| Crystal | Symmetry | System | Functional | Remark | net magnetic moment μ [μ_B/atom] | lab value |
|---|---|---|---|---|---|---|
| MnRb₂CsO₄ | #82 | - | r²SCAN | - | 0.25 | - |
| Ni₅Cr | #65 | - | vdW-DF-C09 | - | 0.27 | - |
| MnSr₂O₃ | #71 | - | LDA | - | 0.57 | - |
| CuSiO₃ (copper(II) metasilicate) | #51 | +3% uniaxial strain along [010], other dimensions held | HSE06+D3(BJ) | not the ground state | 0.20 | - |
| MnIrPtAu | Pmmm | - | LDA | not the ground state | 0.92 | - |
| YCr2GeSi | I4mm | - | HSE06 | not the ground state | 1.37 | - |
| γ′-tetracobalt nitride | - | +1.6% biaxial strain in the (001) plane | r2SCAN+rVV10 | - | 1.36 | - |
| GaCu₃Ti₂ | #123 | on the lattice of Ti2Ru3Ga | HSE06 | - | 0.29 | - |
| Mo₂W₂TiC₅ | #156 | - | OFR2 | - | 0.06 | - |
| Mo₃HfS₅Te₃ | #156 | - | LDA | - | 0.00 | - |
| MnFeCaGe₂ | #119 | - | HSE06 | - | 1.43 | - |
| NbCr3C4 | Pm-3m | - | AM05 | - | 0.54 | - |
| CoZn₃N | #123 | - | LDA | - | 0.08 | - |
| wolframite nickel tungsten oxide | - | +1.5% biaxial strain in the (010) plane | optB88-vdW | not the ground state | 0.33 | - |
| InMn₂SbO₆ | #146 | on the lattice of Mg2InSbO6 | PBEsol | - | 0.99 | - |
| RuScBa₂O₆ | #225 | - | LDA | not the ground state | 0.19 | - |
| Ni₇Li | #225 | - | LDA (VWN) | - | 0.46 | - |
| VLa₂CaO₆ | #148 | - | MS-PBEl | - | 0.10 | - |
| SnRhMnTi | #216 | on the lattice of TiMnRhGe | SCAN | - | 0.00 | - |
| A-gadolinium sesquioxide | - | +2.25% shear strain between [1-100] and [0001] | PBEsol+SOC | - | 2.78 | - |
| Y3Fe2Hg | P4/mmm | - | HISS | not the ground state | 0.95 | - |
| ZnRuBa₂O₆ | #225 | +1% uniaxial strain along [111] | PBEsol | not the ground state | 0.20 | - |
| Heusler GaCo₂Fe | - | - | mBEEF | - | 1.26 | net moment = 1.26 μB/atom |
| Ti2CuPd5 | I4/mmm | -1.2% biaxial strain in the (001) plane | PBEsol | doubtful: two programs disagree under PBEsol | 0.12 | - |